DFT results

With GGA-PBEsol, we obtain for monoclinic CoAsP (P2_1) (under biaxial strain of -3.6% in the (001) plane) a theoretical band-gap energy of 0.38 eV.

With r²SCAN, we obtain for tetragonal GeAs2S2Te2 (I-4m2) (keeping the GeSb2S2Te2 lattice) (remark: doubtful) a N(E) within ~0.2 eV of E_F of 0.340 states/eV per atom.

Calculations on tetragonal Al2GaScN4 (P-42m) (pressure: 15 GPa) with GLLB-SC yield a theoretical band-gap energy of 5.50 eV.

In the lab, Ag (P63/mmc) shows a volume of 17.81 Å³/atom (diffraction). With GGA-PBEsol, we obtain for hcp Ag (P6_3/mmc) an average volume per atom of 16.6 Å3/atom.

With rSCAN, we obtain for cubic InAu3 (Pm-3m) a N(E) within ~0.2 eV of E_F of 0.286 states/eV per atom and a Fermi velocity averaged over the Fermi surface of 13.19 10⁵ m/s.

As measured, InPd (Pm-3m) has a band gap of 0 eV (B2, a metal, no gap). With r²SCAN+SOC, we obtain for cubic InPd (Pm-3m) a theoretical band-gap energy of 0.00 eV.

With GGA-PBEsol, we obtain for Sn3Pb3Si2 (Pmm2) (at 2 GPa) a N(E) within ~0.2 eV of E_F of 0.176 states/eV per atom.

With GGA-PBEsol, we obtain for orthorhombic NiPtSi2 (Pmn2_1) a N(E) within ~0.2 eV of E_F of 0.281 states/eV per atom.

Calculations on monoclinic CrNaP2S7 (C2) (under biaxial strain of +2.4% in the (001) plane) with PET-OMat-S (machine-learned potential) yield an E_strained − E_unstrained of 5.425 meV atom⁻¹ and a mean biaxial stress (tension positive) of 1.392 GPa.

With GFN1-xTB (tight binding), we obtain for ZrTi3N4 (R-3m) an average volume per atom of 9.5 Å3/atom.

Calculations on Na4Br3Cl (Pm-3m) (at 1 GPa) with BLYP yield a hole eff. mass (directional harmonic avg.) of 1.121 mₑ.

In experiments on ZnS (β, F-43m), the band gap is 3.66 eV. Calculations on ZnS (P63mc) (started as P63mc) with DFT-LDA yield a theoretical direct gap E_g,dir of 1.979 eV.